DFT results

Task: estimate the GGA-PBEsol result for cubic perovskite BZO.
Answer: a-axis lattice constant 4.183 angstrom, mass per unit volume 6.275 g/cm³, average nearest-neighbour interatomic distance 2.265 angstrom and mean Zr–neighbor distance (6 nearest neighbors) 2.091 angstrom
When BaZrO3 (Pm-3m) is measured, a = 4.192 Å (cubic perovskite, powder, 300 K, X-ray diffraction) and the density is 6.26 g/cm³ (cubic, theoretical density).

Task: estimate the GGA-PBEsol result for In2AlNP2 in P3m1.
Answer: compression modulus 87 GPa

Q: What does DFT-LDA give for RbNiFeAs2 in No. 119?
A: The near-Fermi-level density of states (DOS, window half-width ≈ 0.2 eV) is 0.529 states/eV per atom.

Q: What does r²SCAN give for Ga substituting for Pb in TaPbS2 in P63/mmc (25% Ga)?
A: The a-axis lattice constant is 3.346 angstrom, the c lattice constant is 17.70 angstrom, the ⟨d⟩ from the doped site to its 2 NNs is 2.740 angstrom and the volumetric strain based on volume per atom is -2.312 %.

Q: What does r²SCAN+D3(BJ) give for a freestanding sheet of W2MoS6 in No. 8 (1-layer)?
A: The ionization potential (IP) is 6.0 eV.

Q: What does GGA-PBEsol give for a neutral carbon-on-silicon antisite defect (C_Si) (site 2 of 4) in Si6C5Ge in No. 25 (relative to the pure elements, supercell of 48 atoms)?
A: The ΔE_f is 2.3 eV.

Q: What does PBE+U give for ordered Ba0.5Sr0.5Zr0.5Ti0.5O3 in No. 216 (remark: doubtful: the cell and its end members may not have kept one structure)?
A: The formation energy referenced to the Fm-3m phases of Ba2ZrTiO6 and Sr2ZrTiO6 is 4.154 meV/atom.

Q: What does DFT-LDA give for chalcopyrite silver indium diselenide(110) surface in No. 122 (8.8 Å thick film)?
A: The ionization potential (IP) is 5.8 eV.